Y$_{4}$GaAlN$_{6}$ (space group #12) by evGW0@r2SCAN -> calculated bandgap energy 1.68 eV
TiMoN (space group #109) by LAK -> electronic DOS in a window of about ±0.2 eV centered on the Fermi energy 0.678 states/eV per atom
Y$_{4}$GeAsSe$_{2}$ (space group #10) by GGA-PBEsol -> electronic DOS in a window of about ±0.2 eV centered on the Fermi energy 0.234 states/eV per atom
OsCuC$_{5}$N$_{6}$O (space group #107) by PBEsol+DMFT -> maximum dynamically screened moment of a d shell in the paramagnetic state 0.742 μB, max. d-shell μ$_{inst}$ 0.895 μB
Hf$_{4}$Se$_{5}$S$_{3}$ (space group #6) by rVV10 -> formation energy -1.43 eV per atom
CoSbTe (space group #31), at the lattice parameters of IrSbTe by GGA-PBEsol -> reflectance R at λ = 589 nm 58.10 %, index of refraction n for 589 nm light 4.326, optical constant k at λ = 589 nm 3.596, index of refraction n for 193 nm light 1.240, optical constant k at λ = 193 nm 1.980
anatase titania (space group #141) by HSE06 -> calculated smallest valence-to-conduction band gap at the same k-point 4.022 eV, energy relative to the Pbcn phase -27.98 meV per atom [measured: smallest direct gap = 3.5 eV (anatase)]
Be$_{2}$Sn$_{2}$P$_{3}$Bi (space group #5) by HSE06 -> formation energy -0.12 eV per atom
ZnSiP2 (space group Pna21), -0.75% uniaxial strain along [100] by GGA-PBEsol -> median photon energy of the optical transitions 4.282 eV, total energy per atom referenced to zero strain 0.510 meV per atom, uniaxial stress (+ tensile, − compressive) -1.101 GPa
TiRh$_{4}$ZnCdAl (space group #99), +3% [001] uniaxial strain by r²SCAN -> avg. transverse strain ε$_{T}$ -1.079 %
epsilon-Au$_{3}$In, biaxial ε$_{∥}$ = +1.5%, (001) plane by r²SCAN -> atomic volume 18.6 Å3/atom [measured: unstrained Au3In (Pmmn): volume = 17.98 Å³/atom (diffraction)]
Mg$_{2}$ZrTaN$_{4}$ (space group #74), Imma configuration, 46% heteroatomic pairs by PET-OMat-S (machine-learned potential) -> total energy with respect to the P2/m-ordered phase -2.359 meV per atom
CaFeOS (space group #36) by MACE-MPA-0 (machine-learned potential) (remark: doubtful: it relaxed to a cell whose proportions differ from the given one's by over 8%) -> Debye temperature derived from elastic moduli 336.4 K
Cu$_{2}$CdSnTe$_{4}$ (space group #121), +2.4% equibiaxial strain in (110), other strain components zero by GGA-PBEsol -> calculated bandgap energy 0.00 eV
AuPd$_{2}$CuSn$_{2}$ (space group #156) by HSE12 -> calculated bandgap energy 0.00 eV
H$_{4}$FeO$_{2}$Br$_{2}$ (space group #12), ↑↓↑↓ spin order by HSE06 (remark: doubtful: the run may have ended in a false, metastable or unconverged electronic or spin state) -> largest atomic spin magnetic moment 3.642 μB